DFT results

1. monoclinic FePtSi2 in P21: DFT-PBE (remark: doubtful: it includes the strain energy of another functional's geometry) ΔEf -0.37 eV per atom
2. Hf4TaVNb2N8 in Fmm2: DFT (LDA) (remark: doubtful: it includes the strain energy of another functional's geometry) ΔEf -1.81 eV per atom
3. orthorhombic FeCoB2 in Pmn21: DFT-PBEsol ΔEf -0.43 eV per atom
4. tetragonal LiFeP in P4/nmm: DFT-PBEsol ΔEf -0.69 eV per atom
5. Ge5Si2C in P3m1: DFT (LDA) ΔEf 0.30 eV per atom
6. ScIn2GaO6 in R3: DFT (LDA) ΔEf -2.48 eV per atom
7. pyrite-type platinum diarsenide: PET-OMAD-S (machine-learned potential) ΔEf -0.52 eV per atom; vs experimental value: formation enthalpy = -175.7 kJ/mol (powder, 298 K, torsion effusion decomposition pressures)
8. rhombohedral InSbSeTe2 in R3m, sheet, layer number N = 1: r2SCAN+D3(BJ) (remark: doubtful: it includes the strain energy of another functional's geometry) ΔEf -0.22 eV per atom
9. monoclinic GdAl2GaO6 in Cm: DFT-PBEsol ΔEf -2.82 eV per atom
10. tetragonal AlGaAs2 in P4/mmm: DFT-PBE ΔEf -0.12 eV per atom
11. MoPI in P63mc, sheet, 1 layer: PET-MAD-S 1.6 (machine-learned potential) (remark: doubtful: it includes the strain energy of another functional's geometry) ΔEf 0.01 eV per atom
12. trigonal TaNbN2Br2 in P3m1: PBE+D3(BJ) ΔEf -0.56 eV per atom